Simulation summary

Task: estimate the DFT-PBEsol result for tetragonal Be4ThLaSi4 (space group P4/mmm).
Answer: logarithmic average phonon frequency ω_log 19.8 meV, intrinsic London penetration depth 52 nm, intrinsic coherence length ξ_0 163 nm, superconducting gap anisotropy on the Fermi surface 59 % and electron–phonon coupling constant times mean square phonon energy 546 meV²

Q: What does r2SCAN, of the electrons alone, at long wavelengths give for NaMgF3 (space group I4/mcm)?
A: The refraction index is 1.376 and the birefringence is 0.000.
Experiment gives NaMgF3 (Pnma) a refractive index of 1.364 (at 589 nm, 298 K, mean refractive index in sodium light). Experiment gives NaMgF3 (neighborite, Pnma) a size of the birefringence of 0.003 (at 589 nm).

Task: estimate the DFT-PBEsol result for tetragonal Sr2Sb (space group I4/mmm).
Answer: magnetic moment per atom 0.00 μB/atom

Task: estimate the DFT-PBEsol result for tetragonal CuPd2LiH (space group P4/mmm).
Answer: line resistivity at 8 nm linewidth and 300 K (square cross-section) 19.1 micro-ohm cm

Q: What does DFT-PBEsol give for cubic Pt2Li (space group Fd-3m)?
A: The line resistivity at 8 nm linewidth and 300 K (square cross-section) is 32.7 micro-ohm cm.

Task: estimate the the Wannier-Mott model (on r2SCAN's masses and permittivity) result for hexagonal Zn4NaSbTe3 (space group P63mc).
Answer: E_b (Wannier-Mott) 0.013 eV and Wannier-Mott exciton radius 65.3 Å

Task: estimate the DFT-r2SCAN result for Pa14Ni8Cu42Al (space group P-6).
Answer: cell volume per atom 14.9 Å³ per atom

Q: What does DFT-r2SCAN give for HgInAlTe4 (space group I-4)?
A: The cell volume per atom is 34.9 Å³ per atom.